Computed values

Q: What does PBEsol give for BaSrHf2O6 (P4/mmm, no. 123)?
A: The m_e* is 0.46 m0.

Q: What does PET-OMat-S (machine-learned potential) give for MgCdS2 (R3m, no. 160) (+2% isotropic strain within the (0001) plane)?
A: The V/N is 25.2 Å³/atom.

Q: What does PBEsol give for Ge2Si (C2/m, no. 12) (-0.5% isotropic strain within the (001) plane)?
A: The longest Si bond length in the first coordination shell is 2.407 angstrom and the strain component in the direction normal to (001) is 0.318 %.

Task: estimate the GFN1-xTB (tight binding) result for W2S3Se (P3m1, no. 156) (+2.4% (0001) biaxial strain, out-of-plane dimension fixed).
Answer: calculated energy band gap 1.07 eV

Task: estimate the PET-OMat-S (machine-learned potential) result for WAl4 (Cm, no. 8) (-0.5% isotropic strain within the (010) plane).
Answer: strain energy per atom 0.496 meV/atom and avg. in-plane stress (+ = tension) -1.134 GPa

Task: estimate the LDA result for an ultrathin sheet of HfSeTe (remark: doubtful: the gap is so narrow that the bands may be inverted).
Answer: m_e* 0.35 m0

Task: estimate the PET-OMat-S (machine-learned potential) result for LiPt6Pd (P4/mmm).
Answer: formation energy per atom -0.24 eV atom⁻¹

Task: estimate the PBEsol result for Pd3Ru2PtSi3 (Amm2) (+2% biaxial strain in the (001) plane, other dimensions held).
Answer: calculated energy band gap 0.00 eV

Q: What does HSE06 give for ScPb2NbO6 (P4/mmm)?
A: The calculated lowest direct bandgap is 2.361 eV.
Experimentally, ScPb2NbO6 (alloy, Pm-3m) has a band gap of 3.2 eV (optical absorption edge).

Task: estimate the PBEsol result for Cu2GaBSe4 (I-4, no. 82).
Answer: calculated lowest direct bandgap 0.915 eV

Q: What does PBE give for RuNb2N3 (P-3m1, no. 164)?
A: The average DOS within approximately ±0.2 eV of the Fermi level is 0.365 states/eV per atom.

Q: What does LDA give for CrO3 (Ama2, no. 40) (-0.8% isotropic strain within the (010) plane)?
A: The V/N is 12.6 Å³/atom.
Experiment gives unstrained CrO3 (Ama2) a volume of 14.71 Å³/atom (diffraction).

Task: estimate the PET-MAD-S 1.6 (machine-learned potential) result for SnGeSi4 (C222, no. 21).
Answer: compression modulus 75 GPa

Q: What does r2SCAN give for δ′-NbN?
A: The formation energy per atom is -1.18 eV atom⁻¹.
In the lab, NbN (phase not stated) shows a formation enthalpy of -1.28 eV/atom (298 K).

Task: estimate the r2SCAN+rVV10 result for SnGeF8 (C2/m).
Answer: V/N 11.9 Å³/atom

Task: estimate the PBE result for ScAlO3 (Cm, no. 8) (remark: doubtful).
Answer: m_e* 1.28 m0

Task: estimate the MACE-MPA-0 (machine-learned potential) result for SrPbTi2O6 (P4mm, no. 99) (ordering with P4mm symmetry, 67% of pairs unlike).
Answer: ΔE relative to the I4mm configuration 5.404 meV/atom

Q: What does PET-OMat-S (machine-learned potential) give for Zr2Ti2Pt3Si5 (C2, no. 5)?
A: The minimum optical phonon frequency ω_min at the Γ point (imaginary modes negative) is 35.57 1/cm.

Q: What does PBEsol give for Hg2SnSe2Te (Imm2, no. 44)?
A: The crystal density is 8.820 g/cm3, the average distance from each atom to its closest neighbor is 2.854 angstrom, the lattice parameter a is 4.157 angstrom, the lattice parameter b is 5.817 angstrom, the cell length c is 12.54 angstrom and the mean bond length between the Hg site and its 6 nearest neighbours is 2.935 angstrom.

Q: What does PBEsol give for TaNbB2 (Amm2, no. 38)?
A: The lattice parameter a is 3.149 angstrom, the lattice parameter b is 3.269 angstrom, the cell length c is 8.665 angstrom, the crystal density is 11.00 g/cm3, the average distance from each atom to its closest neighbor is 2.135 angstrom and the shortest Ta–neighbor distance in the first coordination shell is 2.388 angstrom.

Q: What does PBE give for Y6Co5In2Ga15 (C2/m, no. 12)?
A: The formation energy per atom is -0.45 eV atom⁻¹.

Task: estimate the PBEsol result for K2CdHgCl6 (P4/mmm, no. 123) (at 4.5 GPa).
Answer: lattice parameter a 5.022 angstrom, cell length c 10.07 angstrom, crystal density 3.947 g/cm3, average distance from each atom to its closest neighbor 2.706 angstrom, shortest Hg–neighbor distance in the first coordination shell 2.511 angstrom and longest Hg bond length in the first coordination shell 2.551 angstrom

Task: estimate the GFN1-xTB (tight binding) result for GeC3Si6 (Cm) (+2% biaxial strain in the (001) plane).
Answer: V/N 15.8 Å³/atom

Task: estimate the HSE06@PBE result for a sheet of HfSn2S4Se2 (remark: doubtful).
Answer: electron affinity χ 5.49 eV

Q: What does PBE0@PBE give for 2H-WSe2 (P63/mmc) (-3.6% biaxial strain in the (0001) plane)?
A: The calculated lowest direct bandgap is 2.758 eV.
Experimentally, unstrained WSe2 (2H, P63/mmc) has a smallest direct gap of 1.73 eV.

Q: What does PBE give for HfTiN2 (P-6m2) (remark: doubtful: it includes the strain energy of another functional's geometry)?
A: The formation energy per atom is -1.76 eV atom⁻¹.

Q: What does PBE give for CdZnS2 (P-4m2, no. 115) (cell parameters taken from CdZnSe2)?
A: The orientationally averaged effective hole mass (harmonic average) is 0.271 m0.

Q: What does PBE+D4 give for LaSbN2I2 (Pmm2)?
A: The formation energy per atom is -0.52 eV atom⁻¹.

Task: estimate the SevenNet-l3i5 (machine-learned potential) result for CaCuSnO4 (I4mm) (remark: without LO-TO splitting).
Answer: maximum zone-center phonon frequency (no LO-TO splitting) 650 1/cm

Task: estimate the PBEsol result for an ultrathin sheet of HfS2.
Answer: average in-plane Young's modulus Y_2D 81.50 N/m

Q: What does vdW-DF-C09 give for orthorhombic La2TiO5?
A: The calculated energy band gap is 3.40 eV.

Task: estimate the r2SCAN+rVV10 result for Sn3SiO8 (Pmmm, no. 47).
Answer: m_e* 0.22 m0